DFT results

| crystal | space group | system | experiment | method | volume [A^3/atom] |
|---|---|---|---|---|---|
| InAuS₂ | P4₂/m, no. 84 | - | - | HSE06 | 34.5 |
| AlCr₂YO₆ | R3, no. 146 | R3 order with 100% unlike pairs | - | HSE06 | 10.3 |
| Cu₃Pt₂Co₂ | C2/m, no. 12 | -0.75% biaxial strain in the (001) plane | - | MACE-MPA-0 (machine-learned potential) | 12.9 |
| Sn₆AgAu₂ | C2/m, no. 12 | - | - | SevenNet-l3i5 (machine-learned potential) | 25.1 |
| Bi₂PtCs₂ | Cmcm, no. 63 | - | - | revTPSS | 40.9 |
| ordered Si₀.₅Ge₀.₅ | P4̄m2, no. 115 | +0.5% biaxial strain in the (100) plane | - | HSE06 | 21.5 |
| C15 Co₂Zr | - | - | volume 13.89 Å³/atom (diffraction) | r2SCAN-L | 13.5 |
| Al₅Sb₃Se₃ | Pmm2, no. 25 | +1.6% uniaxial strain along [010] | - | r²SCAN | 28.7 |
| VTi₄C₂N₃ | R3m, no. 160 | - | - | PET-OMat-S (machine-learned potential) | 9.7 |
| MoSe₃ | Imma, no. 74 | - | - | LDA | 22.2 |
| In₃Ni₅ | Cmmm, no. 65 | -0.8% biaxial strain in the (010) plane | - | r²SCAN | 13.8 |
| Mg2InSbO6 | R3 | -2% uniaxial strain along [0001] | - | PET-OMAD-S (machine-learned potential) | 11.2 |
| In₃Pt₂ | P3̄m1, no. 164 | -3% uniaxial strain along [11-20] | - | r²SCAN | 20.0 |
| GaMoZr₄ | P4/mcc, no. 124 | - | - | MACE-MPA-0 (machine-learned potential) | 20.8 |
| ordered In₀.₇₅Al₀.₂₅Sb | P2/m, no. 10 | - | - | PBEsol | 26.5 |
| CuNi₃Ca₂SiGe | P3m1, no. 156 | - | - | HSE06 | 17.5 |
| WNbB₂ | Amm2, no. 38 | - | - | r²SCAN | 10.8 |
| Cu₈Ag | I4/mmm, no. 139 | - | - | GFN1-xTB (tight binding) | 14.6 |
| B2S3 | P3121 | - | B2S3 (P21/c): volume 20.04 Å³/atom (diffraction) | r2SCAN+rVV10 | 17.7 |
| Al₅GaInSb₇ | R3m, no. 160 | - | - | PBEsol | 29.8 |
| HgCu₂GeTe₄ | Fmm2, no. 42 | - | - | r²SCAN | 28.7 |
| ordered In₀.₂₅Ga₀.₇₅P₀.₅Sb₀.₅ | Cmm2, no. 35 | +1.5% uniaxial strain along [100] | - | N12 | 25.4 |
| CrBr₂ | C2/m, no. 12 | - | - | LDA | 24.1 |
| InHfMg₂ | P4/mmm, no. 123 | - | - | r²SCAN | 21.0 |